Computed values

D03 triiron silicide / DFT-PBEsol / magnetic moment per atom: 1.2 Bohr magnetons per atom [lab value: saturation moment per atom 1.15 μB (D0_3, polycrystal, 300 K, MPMS magnetometry)]
orthorhombic Fe₂Ga [#65] / DFT-PBEsol / magnetic moment per atom: 0.0 Bohr magnetons per atom
monoclinic EuGaO₃ [#12], +1.6% uniaxial strain along [100], other dimensions held / DFT-PBEsol / magnetic moment per atom: 1.2 Bohr magnetons per atom
cubic Ca₂CrReO₆ [#225] / revTPSS (remark: doubtful) / magnetic moment per atom: 0.1 Bohr magnetons per atom
cubic elemental iron [#225] / DFT (LDA) (remark: doubtful) / magnetic moment per atom: 0.0 Bohr magnetons per atom [lab value: Fe (Im-3m): saturation moment per atom 2.218 μB (0 K)]
monoclinic sodium ferrite [#12], +1.5% biaxial strain in the (001) plane / DFT-PBE / magnetic moment per atom: 0.0 Bohr magnetons per atom [lab value: unstrained NaFeO2 (R-3m): saturation moment per atom 1.25 μB (in a saturating field, pulsed-field magnetization to 25 T)]
hexagonal GdAuIn [#189], +4.5% shear strain between [11-20] and [0001] / DFT (r2SCAN) / magnetic moment per atom: 2.4 Bohr magnetons per atom
rhombohedral GdGa₂AlO₆ [#146], +1.5% uniaxial strain along [0001], other dimensions held / DFT-PBEsol / magnetic moment per atom: 0.7 Bohr magnetons per atom
orthorhombic MnFe₂Pt [#25], +2% biaxial strain in the (100) plane / DFT-PBE / magnetic moment per atom: 2.3 Bohr magnetons per atom
orthorhombic K₂MnSn₂O₆ [#20] / DFT (r2SCAN) / magnetic moment per atom: 0.5 Bohr magnetons per atom
tetragonal Li₂La₂V₃O₁₀ [#139] / DFT (r2SCAN) / magnetic moment per atom: 0.2 Bohr magnetons per atom
rhombohedral InGaCuO₄ [#160], +0.75% uniaxial strain along [11-20] / DFT-PBE / magnetic moment per atom: 0.1 Bohr magnetons per atom